First-principles data

GGA-PBEsol predicts that trigonal KMgYH6 in P3m1 has a hole mass (harmonic mean over directions) of 0.357 m_e.
GGA-PBE predicts that rhombohedral Mg2WGeO6 in R3 has a calculated band gap of 2.0 eV.
PET-OMat-S (machine-learned potential) gives wurtzite indium antimonide (remark: without LO-TO splitting) a highest zone-center phonon of 163 cm-1. As measured, InSb (zinc blende, F-43m) has a highest zone-centre phonon of 180 cm⁻¹ (Raman spectroscopy).
rSCAN predicts that PtSn4 in Ccce (-1.2% biaxial strain in the (001) plane) has a density of states within about 0.2 eV of the Fermi level of 0.299 states/eV per atom.
r²SCAN predicts that orthorhombic ordered In0.75Ga0.25Se in Cmmm (in the In3GaTe4 lattice) has a density of states within about 0.2 eV of the Fermi level of 0.325 states/eV per atom.
GGA-PBE gives monoclinic Y2Co3Ge5 in C2/c a lattice constant a of 11.08 Å, a lattice constant b of 11.79 Å, a lattice constant c of 5.752 Å and a β of the conventional cell of 119.3 °.
GGA-PBE predicts that LiCo6P4 in P-6m2 has a largest spin moment on one atom of 0.000 μB.
GGA-PBEsol gives monoclinic YLuSi2O7 in C2 (P = 3 GPa) a longest distance from O to its first shell of neighbours of 1.636 Å and a change in volume of -2.011 %.
HSE06@PBE gives 4H-SiC in P63mc (-2.4% biaxial strain in the (0001) plane) a calculated smallest direct gap of 4.312 eV. As measured, unstrained SiC (cubic, F-43m) has a smallest direct gap of 6.0 eV (300 K).
GGA-PBE predicts that trigonal FePt5 in P-3m1 has a formation energy of -0.1 eV/atom.
GGA-PBE predicts that rhombohedral ordered Sn0.4Si0.6 in R3m has a formation energy of 0.2 eV/atom.
PET-OMat-S (machine-learned potential) predicts that orthorhombic ThGa in Cmcm has a bulk modulus of 76 GPa.